Calculated properties

- ordered Co3Al2.5Ga1.5 (Pm), Pm site ordering, fraction of unlike pairs = 42%: PBEsol volume per atom 12.6 Å³/atom
- ordered YPt5Al1.5Ga0.5 (Amm2): PET-OMat-S (machine-learned potential) volume per atom 16.1 Å³/atom
- Zr27O49 (P3m1), biaxially strained by +0.8% in the (11-20) plane: MACE-MPA-0 (machine-learned potential) volume per atom 12.1 Å³/atom
- Li2CdSiS2Se2 (Fmm2): SevenNet-l3i5 (machine-learned potential) volume per atom 22.9 Å³/atom
- Sn4SeS3 (Cm), Cm order with 50% unlike pairs: r²SCAN+rVV10 volume per atom 25.0 Å³/atom
- Sr2Hf2ZrO8 (C2/m): PBEsol volume per atom 15.0 Å³/atom
- InSb (Cmcm), +0.5% biaxial strain in the (010) plane: r2SCAN volume per atom 29.0 Å³/atom; vs lab value: unstrained InSb (F-43m): volume = 34.12 Å³/atom (diffraction)
- Ir3Co4 (Immm), external pressure of 9 GPa: PBEsol volume per atom 11.6 Å³/atom
- TaV3Pd4 (Pmm2): r2SCAN volume per atom 14.8 Å³/atom
- MgIn2Se2Te2 (C2): PBEsol volume per atom 31.3 Å³/atom
- Cs3ReO4 (I-42m): PBEsol volume per atom 23.4 Å³/atom
- Ti6NiAl (Pm-3), -0.5% biaxial strain in the (001) plane: r²SCAN+rVV10 volume per atom 15.5 Å³/atom
- Ir3Cu2 (R-3m): PET-OMat-S (machine-learned potential) volume per atom 13.7 Å³/atom
- WCo2 (C2/m), external pressure of 3 GPa: HSE06 volume per atom 11.6 Å³/atom
- Nb3Ni2 (P6_3/mmc): PBEsol volume per atom 16.1 Å³/atom
- La2Y3LuO9 (P3m1): SevenNet-l3i5 (machine-learned potential) volume per atom 14.6 Å³/atom